We ran r²SCAN on CdO (Fm-3m, cubic) (2 GPa) (remark: doubtful: the gap is so narrow that the bands may be crossed or inverted) and found that its theoretical smallest direct gap is 1.536 eV. Experimentally, CdO (rock salt, Fm-3m) at ambient pressure has a smallest direct gap of 2.3 eV.
We ran PBE on rock-salt TaC (Fm-3m, cubic) and found that its volume is 11.2 Å³ per atom. In the lab, it shows a volume of 11.04 Å³/atom (diffraction).